DFT results

Task: estimate the PBEsol result for trigonal Li2NaP2Sc (space group P-3m1).
Answer: bulk modulus B 38 GPa

Task: estimate the r2SCAN+rVV10 result for triclinic HTeTl (space group P-1) ((100) biaxial strain, ε = +1.6%) (remark: doubtful: the result may have an error that comes from the set-up or the analysis).
Answer: wavenumber of the lowest-lying optical phonon at the Brillouin zone centre (negative if imaginary) -138.9 1/cm

Task: estimate the PBEsol result for orthorhombic Ag2BaInSn (space group Imm2).
Answer: V/N 26.2 Å³/atom

Q: What does HSE06 give for orthorhombic cadmium diarsenide (space group Pna21)?
A: The calculated band-gap energy is 1.60 eV.
In experiments on CdAs2 (tetragonal, I4122), the band gap is 1.0 eV.

Q: What does PET-OMat-S+D3(BJ) (machine-learned potential) give for In2SSeTe (space group Cm)?
A: The wavenumber of the lowest-lying optical phonon at the Brillouin zone centre (negative if imaginary) is 34.19 1/cm, the mean phonon thermal conductivity κ_ph at a temperature of 300 K is 1.760 W/(m K) and the isotopically pure lattice thermal conductivity κ_pure at 300 K, averaged over x, y and z is 1.772 W/(m K).

Q: What does rVV10 give for orthorhombic HRhS2 (space group Pmn21)?
A: The directionally averaged hole effective mass (harmonic mean) is 0.925 m₀, the Hill-averaged shear modulus G_H is 28.70 GPa, the VRH-averaged elastic modulus E is 71.11 GPa and the Poisson's ratio (Voigt–Reuss–Hill average) is 0.239.

Q: What does PET-OMat-S (machine-learned potential) give for AgNi2Ga (space group P4/mmm) (on the lattice of PdNi2Ga)?
A: The wavenumber of the lowest-lying optical phonon at the Brillouin zone centre (negative if imaginary) is 98.35 1/cm.

Task: estimate the PBEsol result for ScAuPb (space group F-43m).
Answer: ΔH_f -0.59 eV/atom

Task: estimate the PBEsol result for tetragonal Mo3Nb4Ru (space group P4/mmm).
Answer: intrinsic resistivity at 300 K 10.5 micro-ohm cm

Q: What does HSE06+D3 give for β-GaS (space group P63/mmc) (+2.25% shear strain between [1-100] and [11-20]) (remark: without LO-TO splitting)?
A: The top zone-centre optical mode is 368 1/cm.
Experiment gives unstrained GaS (β, P63/mmc) a highest zone-centre phonon of 360.7 cm⁻¹ (293 K, A1g, Raman-active modes, Raman scattering).

Q: What does LDA give for rhombohedral Br2MgSr (space group R-3m)?
A: The wavenumber of the lowest-lying optical phonon at the Brillouin zone centre (negative if imaginary) is -34.08 1/cm.

Task: estimate the r²SCAN result for cubic perovskite SrFeO3 (space group Pm-3m) (+1.5% biaxial strain in the (110) plane) (remark: without LO-TO splitting).
Answer: top zone-centre optical mode 530 1/cm
Measurements on unstrained SrFeO3 (cubic perovskite, Pm-3m) find a highest zone-centre phonon of 559 cm⁻¹ (300 K, far-infrared ellipsometry).

Q: What does PET-OMAD-S (machine-learned potential) give for trigonal Cu2Ga2ScY (space group P-3m1) (remark: without LO-TO splitting)?
A: The top zone-centre optical mode is 236 1/cm.

Q: What does r²SCAN give for orthorhombic Ga2SSe2 (space group Imm2) ((001) biaxial strain, ε = -1%)?
A: The a-axis length is 3.796 Å, the cell parameter along the b axis is 11.28 Å, the lattice constant c is 5.601 Å, the mass density is 4.563 g/cm³, the mean NN distance is 2.301 Å and the minimum first-shell coordination distance d_min of S is 2.211 Å.

Task: estimate the PBEsol result for AcLaTl2Se4 (space group P2/m).
Answer: V/N 31.9 Å³/atom

Q: What does LDA give for rhombohedral AlAsPSc (space group R3m) ((11-20) biaxial strain, ε = -0.5%)?
A: The calculated E_g^dir is 1.385 eV.

Q: What does PBEsol give for PtAu (space group R-3m) (on the lattice of PtPd)?
A: The mean NN distance is 2.749 Å and the avg. NN distance at the Au site (12 neighbors) is 2.751 Å.

Task: estimate the HSE06 result for carobbiite (potassium fluoride) ((111) biaxial strain, ε = -0.8%).
Answer: calculated E_g^dir 8.128 eV, ΔE vs. the undeformed cell 0.545 meV per atom and mean in-plane normal stress in the tension-positive convention -0.433 GPa
When unstrained KF (rocksalt, Fm-3m) is measured, the band gap is 10.9 eV (80 K, direct, Γ15(3/2)-Γ1 interband threshold, optical absorption).

Q: What does HSE06 give for tetragonal BaCoP2Pt (space group I-4m2) (lattice parameters set to BaCoNiP2 values) (remark: doubtful; without LO-TO splitting)?
A: The top zone-centre optical mode is 357 1/cm.

Task: estimate the r²SCAN result for orthorhombic ClO2Rb (space group Cmcm) (lattice parameters set to CsO2Cl values) (remark: without LO-TO splitting).
Answer: top zone-centre optical mode 819 1/cm

Task: estimate the HSE12 result for tetragonal digallium pentatelluride (space group I4/m) (+0.75% [100] uniaxial strain).
Answer: calculated E_g^dir 1.938 eV, ΔE vs. the undeformed cell 0.220 meV per atom and tension-positive uniaxial stress 0.277 GPa
Experiment gives Ga2Te5 (I4/m) a smallest direct gap of 1.36 eV (film, optical absorption corrected for scattering).

Q: What does PBEsol+D3(BJ) give for CsKCaH4 (space group I4mm)?
A: The V/N is 19.7 Å³/atom.

Q: What does HSE06 give for Ca2AlSbO6 (space group C2/m)?
A: The avg. NN distance at the Al site (6 neighbors) is 1.913 Å.

Q: What does HSE06 give for cubic Al8Au3Ni (space group Pm-3m)?
A: The calculated band-gap energy is 0.00 eV.